DFT-HSE06 run on Ag2Ga2SeS3 in #5 finished: calculated least direct gap = 2.07 eV
AMSET without the carriers' screening of phonons (r2SCAN's bands fitted to HSE06's, with spin-orbit coupling) run on CaAl2Sb2O7 in #148, temperature: 900, bands: hse06, carriers: electrons, doping: 19 finished: mobility of electrons at 900 K by AMSET = 2 cm²/(V s), mobility of electrons at 900 K by AMSET along the second-best axis = 4 cm²/(V s), share of polar phonons in the pure crystal's scattering of electrons at 900 K = 96 %, rate at which polar phonons scatter electrons in the pure crystal at 900 K = 718.7 per ps, mobility with 10¹⁹ electrons per cm³ at 900 K by AMSET = 2 cm²/(V s), conductivity with 10¹⁹ electrons per cm³ at 900 K by AMSET = 4 S/cm
r2SCAN+U run on CuNi9O10 in P-1 finished: density = 6.80 g/cm³, energy above competing phases = 20 meV/atom
DFT-r2SCAN run on barite-type RbClO4 finished: electronic permittivity by r2SCAN = 2.23
DFT-r2SCAN run on AcMgPb in I4/mmm finished: volume = 32.2 Å³ per atom
linear response in r2SCAN run on Sc6Se2S in #14 finished: electron-phonon coupling λ = 0.35
r2SCAN+U run on Ni6O7 in #2 finished: bulk modulus = 177 GPa
DFT-r2SCAN run on La2N2S in #12 finished: magnetic moment = 0.00 μB per atom
DFT-r2SCAN run on Ho2O3 in Ia-3 finished: bulk modulus = 159 GPa; vs experiment: bulk modulus 155 GPa (powder, equation of state)
DFT-r2SCAN run on BaCu6As4 in #139 finished: calculated band gap = 0.00 eV
r2SCAN+U, with independent particles run on Ca2FeCrO5 in #62, gap: own, wavelength: 248, period: 100, width: 30, height: 150 finished: film's refractive index n at 248 nm = 2.15, film's extinction coefficient k at 248 nm = 0.64
r2SCAN+rVV10 run on Nb4GaC3 in #194 finished: shear modulus = 153 GPa, Young's modulus = 377 GPa
DFT-r2SCAN run on Ta2S in #12 finished: density = 12.54 g/cm³, energy above competing phases = 85 meV/atom, cohesive energy = 6.94 eV/atom, states at Fermi level = 0.48 per eV per atom
DFT-HSE06 run on LaTa7O19 in #188 finished: calculated least direct gap = 4.75 eV, density = 8.44 g/cm³, energy above competing phases = -12 meV/atom
r2SCAN+rVV10 run on lime (CaO) finished: volume = 13.7 Å³ per atom; vs experiment: volume 13.92 Å³/atom (298 K, diffraction)
DFT-r2SCAN run on KTa2Te4 in #12, element: Te finished: mean screening shift of Te 3d5/2 = 0.53 eV